At the PET-OMAD-S (machine-learned potential) level, zincblende BeSe (space group No. 216) shows an average volume per atom of 16.9 Å^3/atom.
At the DFT-PBE level, hcp Cd (+1.5% biaxial strain in the (10-10) plane) shows an average volume per atom of 22.5 Å^3/atom. In the lab, unstrained Cd (P63/mmc) shows a volume of 21.59 Å³/atom (diffraction).
According to DFT-PBEsol, InCd (space group No. 227) has an average volume per atom of 23.8 Å^3/atom.
According to DFT-PBEsol, B3 AlAs has an average volume per atom of 22.9 Å^3/atom. Experimentally, it has a volume of 22.67 Å³/atom (diffraction).
At the PET-OMAD-S (machine-learned potential) level, CdZnC2O6 (space group No. 148) shows an average volume per atom of 10.3 Å^3/atom.
At the PET-MAD-S 1.6+D3(BJ) (machine-learned potential) level, AlGa2P3 (space group No. 44) shows an average volume per atom of 20.0 Å^3/atom.
At the PET-OMAD-S (machine-learned potential) level, rocksalt PbSe (space group No. 225) shows an average volume per atom of 28.4 Å^3/atom. In the lab, it shows a volume of 28.71 Å³/atom (diffraction).
At the DFT-PBEsol level, InGa3P4 (space group P-4m2) shows an average volume per atom of 21.3 Å^3/atom.
At the DFT-PBEsol level, Mg2Si (space group No. 225) (-2.25% uniaxial strain along [110]) shows an average volume per atom of 20.8 Å^3/atom. In the lab, unstrained Mg2Si (Fm-3m) shows a volume of 21.22 Å³/atom (diffraction).
At the DFT (LDA) level, L21 AlCu2Ti shows an average volume per atom of 12.8 Å^3/atom. Experimentally, AlCu2Ti (Fm-3m) has a volume of 13.66 Å³/atom (diffraction).
At the DFT (r2SCAN) level, CrB-type NiB (-0.8% biaxial strain in the (100) plane) shows an average volume per atom of 7.8 Å^3/atom. As measured, unstrained NiB (Cmcm) has a volume of 8.02 Å³/atom (diffraction).
At the DFT (r2SCAN) level, Al2CuNi (space group No. 123) shows an average volume per atom of 12.3 Å^3/atom.